Calculated properties

Crystal; Symmetry; Theory; Cell volume per atom [Å^3/atom]; experiment
CeSn4As5; R-3m, #166; r2SCAN; 24.9; -
Cs4RbPtAu3; P63/mmc; PBE; 47.9; -
HgZnTe2; I-42d; r2SCAN; 31.7; -
GaGeTe; P-3m1, #164; r2SCAN+rVV10; 27.6; -
ordered Sn0.6Ge0.4O2; P21/c, #14; r2SCAN; 10.8; -
Cs3SnF5; Pc, #7; r2SCAN+rVV10; 23.9; -
CaMn2F6; I4/mmm, #139; r2SCAN+U; 12.2; -
NiCoO2F; P-1, #2; r2SCAN+rVV10; 9.5; -
PaTc3C; Pm-3m; r2SCAN; 14.6; -
K2CuP; P3121, #152; HSE06; 28.4; -
ZrTa2B4; Immm, #71; PBE; 10.9; -
CaF2; Fm-3m; PBE; 13.9; volume = 13.59 Å³/atom (diffraction)